Q: What does HSE06 give for Ga2AlSb3 (space group I-4m2)?
A: The theoretical band gap is 1.12 eV.

Q: What does r2SCAN give for hexagonal Ba₅Ga₅Pb (space group P6̄m2, hexagonal)?
A: The bulk modulus is 31 GPa.

Q: What does r2SCAN give for tetragonal ZrCu₄Si₂ (space group P4₂/mnm, tetragonal)?
A: The shear modulus is 71 GPa and the Young's modulus is 185 GPa.

Q: What does r2SCAN give for rhombohedral Ti₄C₃Bi (space group R3̄m, rhombohedral) (remark: the magnetic order is undecided)?
A: The largest atomic moment is 0.23 μB, the magnetisation is 0.09 T, the size of the spin polarisation at Fermi level is 33 % and the lead of parallel spins over the best other order is -1 meV per magnetic atom.

Q: What does r2SCAN+rVV10 give for orthorhombic scandium oxyiodide (space group Pmmn, orthorhombic)?
A: The energy of formation is -2.81 eV per atom.

In experiments on Pb2WO5 (C2/m), the highest zone-centre phonon is 923 cm⁻¹ (powder, Raman and infrared spectroscopy).
Task: estimate the a learned potential, harmonic, on a structure that the potential relaxed and DFT didn't result for monoclinic Pb₂WO₅ (space group C2/m, monoclinic).
Answer: lowest optical phonon at Γ (negative if imaginary) by a learned potential 32 cm⁻¹, highest phonon at Γ without the LO shift by a learned potential 939 cm⁻¹, lowest phonon among the waves that double the cell (negative if imaginary) by a learned potential 15 cm⁻¹, most imaginary phonon (negative, or 0 if there is none) by a learned potential 0 cm⁻¹, top of the phonon spectrum by a learned potential 941 cm⁻¹ and mean phonon frequency by a learned potential 296 cm⁻¹

Task: estimate the the study of adsorption in HSE06+D4 (starting from r2SCAN+rVV10's structures) result for the (20-1) surface of Li2PdBr4 (space group C2/m).
Answer: adsorption energy of CO by HSE06+D4 -0.306 eV

In experiments on Mn2GaC (P63/mmc), the ordered moment is 1.51 μB (film, 150 nm, for Mn, 300 K, neutron diffraction).
Q: What does r2SCAN+rVV10 give for Mn₂GaC MAX phase (space group P6₃/mmc, hexagonal)?
A: The largest atomic moment is 2.36 μB, the magnetisation is 0.00 T, the size of the spin polarisation at Fermi level is 0.00 % and the lead of parallel spins over the best other order is -21 meV per magnetic atom.

Task: estimate the r2SCAN result for orthorhombic BaYNi (space group Cmcm, orthorhombic).
Answer: energy of formation -0.12 eV per atom

Q: What does r2SCAN+U give for triclinic Ca₁₆V₁₅MoO₄₈ (space group P1̄, triclinic)?
A: The volume is 10.8 Å³ per atom.

Q: What does r2SCAN give for tetragonal spinel MnV₂O₄ (space group I4₁/amd, tetragonal)?
A: The bulk modulus is 176 GPa.

Q: What does r2SCAN+rVV10 give for orthorhombic Er₄GeTe₃ (space group Cmmm, orthorhombic)?
A: The shear modulus is 42 GPa and the Young's modulus is 106 GPa.

Q: What does r2SCAN+rVV10 give for the (101) surface of defect chalcopyrite CdIn2Se4 (space group I-4)?
A: The surface energy is 0.66 J/m².

Task: estimate the r2SCAN+rVV10 result for the calcite lutetium borate(101̄7) surface (space group R3̄c, rhombohedral) (remark: perhaps lowered by a distortion).
Answer: surface energy 1.36 J/m²

Task: estimate the r2SCANh result for Ag18ScIn8Al9O36 (space group P-3m1).
Answer: energy of formation -1.69 eV per atom

When TiTe2 (P-3m1) is measured, the formation enthalpy is -50.9 kcal/mol.
Task: estimate the r2SCAN+D4 result for 1T-TiTe2 (space group P-3m1).
Answer: energy of formation -0.83 eV per atom

Q: What does r2SCAN+rVV10 give for the rhombohedral Bi₂MgTe₄(0001) surface (space group R3̄m, rhombohedral)?
A: The surface energy is 0.15 J/m².

Q: What does r2SCAN+rVV10 give for a neutral Sc vacancy (V_{Sc}) in cubic Sc₄GeSe₃ (space group Pm3̄m, cubic)?
A: The change of the net moment by a vacancy is 0.00 μB.

Q: What does r2SCAN+U give for the ilmenite-type zinc metatitanate(101̄7) surface?
A: The surface energy is 0.84 J/m².

Task: estimate the BEEF-vdW, on RPBE's structures result for the orthorhombic Hf₃Zn₁₁(010) surface (space group Immm, orthorhombic).
Answer: adsorption energy of H by BEEF-vdW -0.57 eV, adsorption energy of N by BEEF-vdW -1.68 eV and adsorption energy of H less that of N by BEEF-vdW 1.11 eV

Task: estimate the r2SCAN result for the tetragonal CaMg₈Pd₄(111) surface (space group I4/mmm, tetragonal).
Answer: surface energy 1.01 J/m²

Q: What does r2SCAN+U give for the (22-1) surface of Ca2Mn3O8 (space group C2/m)?
A: The surface energy is 1.28 J/m².

Q: What does r2SCAN give for the orthorhombic Gd₁₁Ni₄In₉(110) surface (space group Cmmm, orthorhombic)?
A: The adsorption energy of H by r2SCAN is -0.918 eV, the adsorption energy of CO by r2SCAN is -3.06 eV and the adsorption energy of H less that of CO by r2SCAN is 2.15 eV.

Q: What does the study of doping limits (r2SCAN+rVV10, against HSE06's band edges) give for tetragonal CuHg₂AlS₄ (space group I4̄, tetragonal)?
A: The n-type doping limit below the conduction-band bottom is 0.19 eV, the p-type doping limit above the valence-band top is 0.32 eV and the lower doping limit is 0.19 eV.